First-principles data

According to r²SCAN, for the best-conducting or the mean polarisation, VCoB in Pnma has a lowest plasmon resonance energy (max-conductivity or avg. polarization) of 23.74 eV.
At the hybrid DFT (HSE06) level, Cs2NaInF6 in Fm-3m shows a calculated energy band gap of 7.9 eV.
At the DFT (r2SCAN) level, Ca$_{2}$CdP$_{2}$ in Cmc2$_{1}$ (remark: without LO-TO splitting) shows a maximum zone-center phonon frequency (no LO-TO splitting) of 295 cm^-1.
According to DFT (r2SCAN), SrLa2Ti3O10 in Cmcm has a ρ of 5.40 g/cm3, an energy above the lowest-energy combination of other phases of 15 meV atom⁻¹ and an atomisation energy per atom of 6.82 eV/atom.
According to r²SCAN+rVV10, AlCuLi$_{2}$ in P4$_{2}$/mmc has a V/N of 14 Å³ per atom.
According to PBEsol, at 300 K with vibrations, Tb2Pd2In in P4/mbm has an atomic volume at 300 K with phonon contributions (PBEsol) of 21.63 Å³ per atom.
At the DFT (r2SCAN) level, Hf$_{2}$N$_{3}$Na in Immm shows a clamped-ion dielectric permittivity ε(∞) of 8.13, a lowest Γ-point optical vibrational wavenumber of 112 cm^-1, a maximum phonon frequency ω$_{max}$ at Γ (with NAC) of 647 cm^-1 and a mean polar phonon frequency of 174 cm^-1.
According to DFT (r2SCAN), CaP$_{2}$Pd$_{2}$ in I4/mmm has a net magnetization of 0.0 Bohr magnetons per atom.
According to derived from perturbation theory for the dielectric response (r²SCAN), GeO$_{3}$Pd in Pmma has an in-plane birefringence of 0.309.
At the DFT (r2SCAN) level, NiPdZn$_{2}$ in Pmmm shows a ρ$_{ph}$(300 K) along the most conductive axis of 2.94 micro-ohm cm.
At the r²SCAN+D4 level, HSY in P-6m2 shows an electron DOS mass of 0.33 m_0, a smallest splitting between the lowest and next conduction bands near the conduction band minimum of 1.99 eV, an electron effective mass in the lightest direction of 0.26 m_0, a heaviest principal electron mass of 0.55 m_0, a vertical energy gap from the conduction band edge to the next band up of 2.46 eV and a m*$_{DOS}$,h of 0.35 m_0.
According to Boltzmann equation in PET-OMAD (on a structure that the potential relaxed and DFT didn't), O$_{2}$Zr in P4$_{2}$/mnm (temperature: 300) has a mean LTC at 300 K (phonon Boltzmann equation, machine-learned force field) of 14.40 W/mK, a κ$_{ph}$ at 300 K along the most thermally conductive direction, from the BTE using a machine learning potential (MLP) of 17.90 W/mK, a LTC in the most thermally resistive direction at 300 K from the phonon Boltzmann equation with MLIP force constants of 12.7 W/mK, a highest-to-lowest directional ratio of lattice thermal conductivity κ$_{l}$ at 300 K obtained by solving the BTE with a machine learning potential (MLP) of 1.41, a mean phonon thermal conductivity κ$_{ph}$ at 300 K for isotopically pure material (Boltzmann transport, machine-learned force field) of 14.60 W/mK and an average fractional linewidth Γ/ω at T = 300 K from the phonon BTE with an ML potential of 2.5 %. In experiments on O2Zr (phase not stated), the thermal conductivity is 1.97 W/(m K).
At the DFT (LDA) level, CaMgPb2 in Fm-3m (compare: mixture) shows a volume V calculated within the local density approximation (LDA) of 25.85 Å³ per atom and an E$_{f}$ (LDA) of -0.365 eV/atom.
According to an optimally tuned hybrid with spin-orbit coupling, FNTh in P4/nmm has a calculated energy band gap of 4.3 eV. Experiment gives FNTh (R-3m) a band gap of 3.0 eV (approximate experimental value).
At the r²SCAN+rVV10 level, PdSeCl in P42/mmc shows a plasma frequency along the direction where it is highest of 7.67 eV and an ω$_{p}$,max/ω$_{p}$,mid of 7.5.
According to hybrid DFT (HSE06), LiHgB3O6 in P21/c has a clamped-ion dielectric permittivity ε(∞) of 2.71, a lowest Γ-point optical vibrational wavenumber of 24 cm^-1 and a maximum phonon frequency ω$_{max}$ at Γ (with NAC) of 1591 cm^-1.
According to DFT (r2SCAN), Rb4Na2(O2)3 in Immm has a ΔH$_{f}$ of -1.1 eV/atom.
According to DFT (r2SCAN), Cd$_{2}$Ni$_{2}$PdZn in P4/mmm has a ρ of 9.89 g/cm3, an atomisation energy per atom of 3.03 eV/atom and a total DOS at the Fermi energy of 0.417 per eV per atom.
At the DFT (r2SCAN) level, GaPt$_{3}$ in P4/mbm shows a net magnetization of 0.0 Bohr magnetons per atom.
According to r²SCAN+rVV10, LiSbS2 in C2/m has a ΔH$_{f}$ of -0.8 eV/atom.
According to DFT (r2SCAN), MgHg2ZnS4 in P2221 has a net magnetization of 0.0 Bohr magnetons per atom.
According to DFT (r2SCAN), Ga$_{3}$O$_{7}$Sb in R3c has a calculated direct gap E$_{g}$^dir of 2.96 eV.
According to DFT (r2SCAN), HgMgP$_{2}$Sr in P2$_{1}$/m has a ΔH$_{f}$ of -0.8 eV/atom.
According to r²SCAN, for the best-conducting or the mean polarisation, trigonal BaSi2 in P-3m1 (remark: above a zero of ε1 at 0.93 eV that is too damped to count) has a lowest plasmon resonance energy (max-conductivity or avg. polarization) of 11.69 eV.